* BiLuO₃ (space group R3c), (11-20) face, 11.8 Å film: BEEF-vdW E_vac − E_CBM 3.35 eV
* InGaO2 (space group R-3m), (11-20) surface, 4.5 Å film: DFT-LDA E_vac − E_CBM 4.61 eV
* AuLaS₂ (space group R-3m), (10-10) face, 7.7 Å film: BEEF-vdW E_vac − E_CBM 4.61 eV
* CaO (space group P63/mmc), (11-20) surface, 9.9 Å film: DFT-LDA E_vac − E_CBM 1.71 eV; vs expt.: CaO (Fm-3m): electron affinity 1 eV
* Al₂PSb (space group I-42d), (110) face, 10.3 Å film: HSE06 hybrid DFT E_vac − E_CBM 4.39 eV
* Hg3Zn2Te5 (space group Imm2), (100) surface, 8.9 Å film: DFT-LDA E_vac − E_CBM 4.28 eV
* γ-InSe (space group R3m), sheet, 1 layer: rev-vdW-DF2 E_vac − E_CBM 4.69 eV; vs expt.: InSe (layered, R3m): electron affinity 4.45 eV (few layers)
* ReMoTaSe₆ (space group Cm), 2D sheet, 3 layers: BEEF-vdW E_vac − E_CBM 4.48 eV
* SnVS₄ (space group C2/m), 2D sheet, 2 layers: HSE06+D3(BJ) (remark: doubtful) E_vac − E_CBM 6.22 eV
* BeZn4Se3Te2 (space group Imm2), (100) surface, 4.0 Å film: DFT (PBEsol) E_vac − E_CBM 3.26 eV
* Sb₆S₄Te₅ (space group Cm), 2D sheet, 1 layer: r²SCAN+rVV10+SOC (remark: doubtful) E_vac − E_CBM 4.47 eV
* michenerite (BiPdTe), (001) face, 6.6 Å film: DFT (PBEsol) E_vac − E_CBM 4.35 eV
* CdMg₂Se₃ (space group Cc), (010) face, 19.0 Å film: DFT (PBEsol) E_vac − E_CBM 4.17 eV
* MgI₂ (magnesium diiodide) (space group R-3m), 2D sheet, 2 layers: HSE06+D3 E_vac − E_CBM 2.52 eV
* In₂PSb (space group Cm), (010) face, 4.4 Å film: DFT-LDA E_vac − E_CBM 3.65 eV
* Bi₂O₃ (bismuth trioxide) (space group Pbcn), (010) face, 5.2 Å film: HISS E_vac − E_CBM 1.60 eV
* Sn₂Se₃Te (space group Pm), 2D sheet, 1 layer: rev-vdW-DF2 (remark: doubtful) E_vac − E_CBM 5.66 eV
* InBaP (space group Pnma), (100) face, 3.8 Å film: r2SCAN meta-GGA E_vac − E_CBM 2.61 eV
* ZrKF₅ (space group Immm), (100) face, 10.4 Å film: DFT-LDA E_vac − E_CBM 2.58 eV
* MgBaAsF (space group P4/nmm), (100) face, 13.1 Å film: r2SCAN meta-GGA E_vac − E_CBM 2.06 eV
* SbS₂, 2D sheet: DFT (PBEsol) E_vac − E_CBM 3.50 eV
* hexagonal LaH₃O₃, (0001) face, 3.8 Å film: HSE06 hybrid DFT E_vac − E_CBM 1.08 eV
* TiCl₂ (titanium(II) chloride) (space group R3m), 2D sheet, 1 layer: r²SCAN+D3(BJ) E_vac − E_CBM 3.32 eV
* AcZn2VN4 (space group I-42m), (100) surface, 13.4 Å film: DFT (PBEsol) E_vac − E_CBM 4.43 eV
* MgLa2HfO6, (11-20) film, about 11 Å thick: HSE06 hybrid DFT E_vac − E_CBM 1.54 eV
* GaCu₂AsSe₄ (space group I-42m), (100) face, 5.7 Å film: DFT (PBEsol) E_vac − E_CBM 5.57 eV
* LuTlPo2 (space group R-3m), (11-20) surface, 8.8 Å film: HSE06 hybrid DFT E_vac − E_CBM 3.20 eV
* SnZnAsSb (space group Cc), (010) face, 8.6 Å film: r2SCAN meta-GGA E_vac − E_CBM 4.40 eV
* YTaN2O (space group Pnma), (001) surface, 11.0 Å film: HSE06 hybrid DFT E_vac − E_CBM 2.63 eV
* AgLuTe₂ (space group P-3m1), (11-20) face, 10.6 Å film: r2SCAN meta-GGA E_vac − E_CBM 4.06 eV
* AlBN2 (space group Pc), (010) surface, 11.3 Å film: HSE06 hybrid DFT E_vac − E_CBM 1.57 eV
* InHg₂AgS₄ (space group Cm), (010) face, 4.1 Å film: r2SCAN meta-GGA E_vac − E_CBM 3.92 eV